DFT results

When AlB2-type VB2 [P6/mmm] (+1.5% uniaxial strain along [11-20]) is calculated with r²SCAN (remark: without LO-TO splitting), the highest phonon wavenumber at q = 0 (without LO–TO splitting) is 926 1/cm.

Measurements on Ti (P63/mmc) at ambient pressure find a density of 4.5 g/cm³ (298 K). Measurements on Ti (omega, P6/mmm) find a = 4.614, c = 2.832 Å (polycrystal, metastable phase retained after 11 GPa shock, high purity, neutron diffraction). We ran PBEsol on ω-Ti (at 12 GPa) and found that its unit cell dimension a is 4.381 Å, its lattice constant c is 2.727 Å, its mass density is 5.261 g/cc, its mean nearest-neighbour (NN) spacing is 2.595 Å, its d$_{min}$(Ti–first shell) is 2.529 Å and its maximum first-shell bond length around titanium is 2.874 Å.

In experiments on SiC (F-43m), the band gap is 2.39 eV (3C). We ran HSE06@PBE on zinc-blende SiC and found that its computed electronic band gap is 2.26 eV.

We ran r²SCAN on Ti$_{2}$CS [P6$_{3}$/mmc] (at 10 GPa) and found that its electronic density of states near the Fermi level (within about 0.2 eV) is 0.236 states/eV per atom.

In experiments on Mo (Im-3m), the product of resistivity and mean free path is 6.2 10⁻¹⁶ Ω m² (film, 295 K, by Fuchs' model, Fuchs-Sondheimer fit of resistivity against thickness). In experiments on Mo (Im-3m) at ambient pressure, the plasma energy is 7.2 eV (295 K, Drude fit). We ran WC on Mo [Im-3m] (at 7.5 GPa) and found that its electronic density of states near the Fermi level (within about 0.2 eV) is 0.616 states/eV per atom, its mean Fermi speed is 8.172 10⁵ m/s, its direction-averaged Drude plasma frequency is 9.142 eV and its product of resistivity and electron mean free path, averaged over directions is 5.625 10⁻¹⁶ Ω m².

As measured, unstrained Ta (Im-3m) has a volume of 18.06 Å³/atom (diffraction). When Ta [Im-3m] (+1% biaxial strain in the (001) plane) is calculated with r²SCAN, the mean atomic volume is 18.2 Å³ per atom.

Experimentally, BN (hexagonal (h-BN), P63/mmc) has a smallest direct gap of 6.4 eV (film, 300 K, photocurrent spectroscopy). When w-BN (-3.6% biaxial strain in the (10-10) plane) is calculated with GW (G0W0 from PBE), the computed smallest direct gap is 9.683 eV.

When rock-salt NbC [Fm-3m] (+1.6% biaxial strain in the (111) plane) is calculated with PET-OMat-S (machine-learned potential), the lowest zone-centre optic mode frequency (negative when imaginary) is 466.5 1/cm.

We ran r²SCAN on φ-AgIn$_{2}$ and found that its phonon resistivity ρ$_{ph}$ perpendicular to c at room temperature is 12.79 μΩ-cm, its phonon contribution to the c-axis resistivity at room temperature is 14.31 μΩ-cm, its dimensionless electron–phonon coupling λ$_{el}$-ph is 0.806 and its electron mean free path at room temperature is 7.718 nm.

We ran r²SCAN on Nb$_{6}$InSn [Pm$\bar{3}$] and found that its enthalpy of formation is -0.13 eV per atom.

We ran PET-OMAD-S (machine-learned potential) on B1 HfC (at 12 GPa) and found that its mean atomic volume is 11.7 Å³ per atom.

When GaAlN$_{2}$ [P3m1] is calculated with r²SCAN, the CBM effective mass is 0.25 m_e.

In the lab, unstrained ZnO (zinc blende, F-43m) shows a band gap of 3.27 eV. When ZnO [F-43m] (+1.2% uniaxial strain along [110]) is calculated with HSE06@PBE, the computed electronic band gap is 2.42 eV.

We ran PBE on antifluorite Na$_{2}$Te (-0.8% biaxial strain in the (001) plane) and found that its hole eff. mass (directional harmonic avg.) is 0.646 m_e, its strain energy per atom is 0.480 meV/atom and its average in-plane normal stress (+ tensile, − compressive) is -0.291 GPa.

We ran LDA on RhCuAl [F$\bar{4}$3m] (on the lattice of AgCuAl) and found that its computed electronic band gap is 0.00 eV.

When CaCd$_{2}$P$_{2}$ [P$\bar{3}$m1] (+2.4% biaxial strain in the (0001) plane, other dimensions held) is calculated with LDA, the strain energy per atom is 12.69 meV/atom and the average in-plane normal stress (+ tensile, − compressive) is 4.006 GPa.

When Ta$_{3}$HfC$_{4}$ [I4/mmm] is calculated with rev-vdW-DF2, the enthalpy of formation is -0.80 eV per atom.

Experiment gives InSb (F-43m) a Poisson's ratio of 0.298 (isotropic average of measured elastic constants). Experiment gives InSb (zincblende, F-43m) a shear modulus of 24.2 GPa (isotropic polycrystal average) and a Young's modulus of 61.9 GPa (isotropic polycrystal average). We ran PBEsol on rock-salt InSb [Fm-3m] and found that its electronic density of states near the Fermi level (within about 0.2 eV) is 0.622 states/eV per atom, its mean Fermi speed is 10.19 10⁵ m/s, its polycrystalline shear modulus in the Voigt-Reuss-Hill approximation is 13.03 GPa, its VRH-averaged elastic modulus E is 36.31 GPa, its energy relative to zinc blende is 84.90 meV/atom and its isotropic Poisson ratio (VRH) is 0.393.

We ran PBEsol on GaBP$_{2}$ [P3m1] (+3.6% biaxial strain in the (0001) plane) and found that its (0001) out-of-plane strain is -0.875 %.

In the lab, unstrained KTaO3 (Pm-3m) shows a smallest direct gap of 4.15 eV (295 K, spectroscopic ellipsometry). We ran HSE06@PBE on cubic perovskite KTaO$_{3}$ (-2.4% biaxial strain in the (001) plane) and found that its computed smallest direct gap is 4.562 eV.

When Zn$_{4}$TeSe$_{3}$ [P$\bar{4}$3m] is calculated with LDA (remark: doubtful), the average high-frequency dielectric constant is 8.225 and the static refractive index n(0) averaged over directions is 2.868.

We ran HSE06 on GeSi3 [P3m1] (+1.6% biaxial strain in the (0001) plane) and found that its computed electronic band gap is 1.14 eV.

When IrAl (Pm-3m) is measured, a = 2.987 Å (B2, Ir-rich, nominal 49 at.% Al, powder metallurgy alloy, XRD) and the density is 13.709 g/cm³ (X-ray). We ran PBEsol on B2 IrAl [Pm$\bar{3}$m] and found that its unit cell dimension a is 2.989 Å, its mass density is 13.63 g/cc, its mean nearest-neighbour (NN) spacing is 2.589 Å and its avg. distance from Ir to its 8 NNs is 2.589 Å.

We ran HSE06@PBE on cubic HgF$_{2}$ and found that its computed electronic band gap is 2.97 eV.

Experimentally, CdF2 (Fm-3m) has a smallest direct gap of 8.7 eV. When CdF$_{2}$ [P4$_{2}$/mnm] is calculated with PBE, the computed smallest direct gap is 2.860 eV.

We ran WC on Li$_{3}$Au [Fm$\bar{3}$m] (+3% uniaxial strain along [001]) and found that its electronic density of states near the Fermi level (within about 0.2 eV) is 0.326 states/eV per atom and its mean Fermi speed is 7.345 10⁵ m/s.

Experimentally, BeO (P63mc) at ambient pressure has a volume of 6.90 Å³/atom (diffraction). When wurtzite BeO [P63mc] (at 5 GPa) is calculated with LDA, the mean atomic volume is 6.5 Å³ per atom.

When zinc-blende AlP [F-43m] is calculated with PBEsol, the mean atomic volume is 20.5 Å³ per atom.

We ran EAM (force field) on TiMoCu2 [P4mm] (remark: doubtful: it relaxed to a cell whose proportions differ from the given one's by over 8%) and found that its single-crystal elastic constant C44 is 80.80 GPa, its isotropic Poisson ratio (VRH) is 0.304, its polycrystalline longitudinal sound velocity is 5.133 km s⁻¹, its polycrystalline transverse sound velocity is 2.725 km s⁻¹ and its Debye characteristic temperature from elastic data is 370.8 K.

When CaNiBN [P4/nmm] is calculated with PBEsol, the enthalpy of formation is -0.94 eV per atom.

When ScCu$_{2}$Si$_{2}$ [I4/mmm] is calculated with PBEsol (remark: without LO-TO splitting), the highest phonon wavenumber at q = 0 (without LO–TO splitting) is 521 1/cm.

When NbWC [P4/nmm] is calculated with PET-MAD-S 1.6 (machine-learned potential), the mean atomic volume is 13.1 Å³ per atom.